First-principles data

Co2NiSi2 [R3m] / DFT-PBEsol / heat of formation: -0.51 eV/atom
MgSnO3 [P4mm] / MACE-MPA-0+D3(BJ) (machine-learned potential) / heat of formation: -1.95 eV/atom
monoclinic Cd2Sn3O8 [C2/m, #12] / DFT-PBEsol / heat of formation: -1.55 eV/atom
orthorhombic AlB4As3P2 [Fmm2, #42] / rev-vdW-DF2 / heat of formation: 0.30 eV/atom
rhombohedral Mg2SnGeS6 [R3, #146] / r²SCAN+D3(BJ) / heat of formation: -0.92 eV/atom
cubic HfSiO4 [F-43m, #216] / SevenNet-l3i5 (machine-learned potential) / heat of formation: -3.07 eV/atom; vs expt.: HfSiO4 (I41/amd): formation enthalpy -2050 kJ/mol (powder, 298 K, drop solution calorimetry)
Zn3Hg2S4Se [I-4m2] / revTPSS (remark: doubtful: it includes the strain energy of another functional's geometry) / heat of formation: -0.46 eV/atom
RuPt3 [Pm-3m] / RPA@r²SCAN / heat of formation: 0.05 eV/atom